DFT (PBEsol) run on Zr2N2Te in P6_3/mmc, at 15 GPa finished: lowest optical phonon at the zone centre (negative if imaginary) = 88.39 cm⁻¹
DFT (r2SCAN) run on Zr-Ti-Au compound Zr2TiAu in P4/mmm finished: lowest optical phonon at the zone centre (negative if imaginary) = 88.51 cm⁻¹
DFT (PBEsol) run on LiTlRuH6 in P312 finished: lowest optical phonon at the zone centre (negative if imaginary) = 84.13 cm⁻¹
DFT (r2SCAN) run on Ir6Zn3Al2Ga in Immm, +2.4% shear strain between [001] and [010] finished: lowest optical phonon at the zone centre (negative if imaginary) = 84.69 cm⁻¹
DFT (PBEsol) run on Au-Cu-Zn compound Au2CuZn in P4/mmm finished: lowest optical phonon at the zone centre (negative if imaginary) = 73.64 cm⁻¹
DFT (PBEsol) run on Ca-La-Zn compound CaLa2Zn in P4/mmm, ε_biax = +0.8% in the (100) plane finished: lowest optical phonon at the zone centre (negative if imaginary) = 74.14 cm⁻¹
DFT (PBEsol) run on Ba-Sr-Na compound Ba2SrNa in Pmmm finished: lowest optical phonon at the zone centre (negative if imaginary) = 21.99 cm⁻¹, electron-phonon coupling constant λ = 0.280, electrons' mean free path at 300 K = 6.698 nm
DFT (PBEsol) run on Mn-Fe-Al compound MnFeAl2 in P4/mmm, ε_biax = +2% in the (100) plane finished: lowest optical phonon at the zone centre (negative if imaginary) = 204.9 cm⁻¹
PET-MAD-S 1.6+D3(BJ) (machine-learned potential) run on Ga8TeSe7 in P3m1, uniaxial strain ε = -0.75% along [11-20] finished: lowest optical phonon at the zone centre (negative if imaginary) = 11.96 cm⁻¹
DFT (PBEsol) run on cadmium zinc oxide (CdZn3O4) in P-4m2 finished: lowest optical phonon at the zone centre (negative if imaginary) = 62.26 cm⁻¹
rVV10 run on indium zirconium chloride (In2ZrCl6) in P-3m1 finished: lowest optical phonon at the zone centre (negative if imaginary) = -38.42 cm⁻¹
DFT (PBEsol) run on lanthanum cobalt boride (LaCo2B2) in I4/mmm, ε_biax = -1% in the (001) plane finished: lowest optical phonon at the zone centre (negative if imaginary) = 127.7 cm⁻¹, resistivity from phonons at 300 K (in the basal plane) = 23.52 μΩ cm, resistivity from phonons at 300 K (along c) = 14.61 μΩ cm, electron-phonon coupling constant λ = 0.317, electrons' mean free path at 300 K = 7.468 nm; vs experiment: unstrained LaCo2B2 (I4/mmm): resistivity 70 μΩ cm (polycrystal, 300 K, DC four-probe)
PET-OMat-S (machine-learned potential) run on Mn2CdZnO4 in I-42m (remark: not the ground state) finished: lowest optical phonon at the zone centre (negative if imaginary) = 105.7 cm⁻¹
DFT (PBEsol) run on ZrNbSiC in P-6m2 finished: lowest optical phonon at the zone centre (negative if imaginary) = 99.87 cm⁻¹, resistivity from phonons at 300 K (in the basal plane) = 33.30 μΩ cm, resistivity from phonons at 300 K (along c) = 40.86 μΩ cm, electron-phonon coupling constant λ = 0.619, electrons' mean free path at 300 K = 4.536 nm
DFT (r2SCAN) run on BaCuPF in P4/nmm finished: lowest optical phonon at the zone centre (negative if imaginary) = 73.04 cm⁻¹
r2SCAN+D3(BJ) run on InGa5Se5S in Cm, at 1 GPa finished: lowest optical phonon at the zone centre (negative if imaginary) = 56.18 cm⁻¹
r2SCAN+D3(BJ) run on Te2Se in P6_3mc finished: lowest optical phonon at the zone centre (negative if imaginary) = 20.07 cm⁻¹
DFT (r2SCAN) run on Ba2LaSbO6 in Fm-3m, lattice parameters set to Ba2YSbO6 values finished: lowest optical phonon at the zone centre (negative if imaginary) = -141.1 cm⁻¹, mean electronic relative permittivity = 4.017, long-wavelength refractive index (mean over directions) = 2.004, birefringence (extraordinary less ordinary index) = 0.000
DFT (PBEsol) run on gallium aluminum arsenide (GaAl4As5) in I-4 finished: lowest optical phonon at the zone centre (negative if imaginary) = 98.30 cm⁻¹, mean electronic relative permittivity = 10.18, mean lattice thermal conductivity at 300 K = 38.59 W/(m K), lattice thermal conductivity across the c axis at 300 K = 39.08 W/(m K), lattice thermal conductivity along the c axis at 300 K = 37.60 W/(m K), mean lattice thermal conductivity at 300 K with a single isotope of each element = 38.87 W/(m K)
PET-OMat-S (machine-learned potential) run on Al5P2AsSb2 in R3m, -2% biaxial strain in the (0001) plane finished: lowest optical phonon at the zone centre (negative if imaginary) = 36.48 cm⁻¹
PET-OMAD-S (machine-learned potential) run on beryllium cadmium selenide (BeCdSe2) in I-42d finished: lowest optical phonon at the zone centre (negative if imaginary) = 62.05 cm⁻¹, mean lattice thermal conductivity at 300 K = 7.720 W/(m K), lattice thermal conductivity across the c axis at 300 K = 8.307 W/(m K), lattice thermal conductivity along the c axis at 300 K = 6.546 W/(m K), mean lattice thermal conductivity at 300 K with a single isotope of each element = 8.000 W/(m K)
SevenNet-0 (machine-learned potential) run on Mn-Fe-Sn compound Mn2FeSn3 in Cmmm finished: lowest optical phonon at the zone centre (negative if imaginary) = 54.29 cm⁻¹
hybrid DFT (HSE06) run on Mg-Ru-Sn compound MgRuSn in Pmmm, lattice parameters set to MgRuGa values finished: lowest optical phonon at the zone centre (negative if imaginary) = 125.6 cm⁻¹
DFT (PBEsol) run on KNa4CuO2Se in P4/mmm, uniaxial strain ε = +3% along [001] finished: lowest optical phonon at the zone centre (negative if imaginary) = 69.42 cm⁻¹, mean electronic relative permittivity = 3.655, long-wavelength refractive index (mean over directions) = 1.912